Calculations on half-Heusler HfCoSb [F-43m] with MS2 yield a rigidity modulus μ of the isotropic aggregate of 92.8 GPa, a Young's modulus (isotropic average) of 232 GPa, a Poisson's ratio of a randomly oriented polycrystal of 0.252, a C11 of 306 GPa, a C12 of 81.0 GPa and a C13 of 81.0 GPa. In experiments on HfCoSb (F-43m), the Young's modulus is 192 GPa (half-Heusler, polycrystal, spark plasma sintered, PEM).
Calculations on scheelite-type SrMoO4 [I41/a] with r2SCAN+D3 (remark: without LO-TO splitting) yield a maximum zone-center phonon frequency (no LO-TO splitting) of 906 cm^-1. Experimentally, it has a highest zone-centre phonon of 888 cm⁻¹ (spontaneous Raman).
Calculations on ZnTe (zinc telluride) [F-43m] with r2SCANh yield a Debye temperature (Θ_D) of 232 K. Measurements on it find a Debye temperature of 223 K (zincblende, from elastic constants, low-temperature limit).
With revTPSS, we obtain for Cu3N [Pm-3m] a cell length a of 3.779 angstrom. Experimentally, it has a = 3.813 Å (anti-ReO3 type).
Calculations on RbFeMo2O8 [P-3m1] with BLYP yield a Fe spin moment of 3.79 μ_B. Experiment gives RbFeMo2O8 (P-3) an ordered moment of 3.9 μB (for Fe).
Calculations on TbB4 (terbium tetraboride) [P4/mbm] with SCAN yield a ΔH_f of -0.64 eV/atom.
Calculations on full-Heusler Ru2TiSn with r2SCANh yield a calculated minimum direct band gap of 0.68 eV.
Calculations on L12 scandium trialuminide with PET-OMATPES (a learned potential that was trained on r2SCAN), at its own relaxed structure and not DFT's yield a ΔH_f of -0.48 eV/atom. Measurements on it find a formation enthalpy of -174 kJ/mol, or -0.451 eV/atom (L12 ordered cubic, 300 K).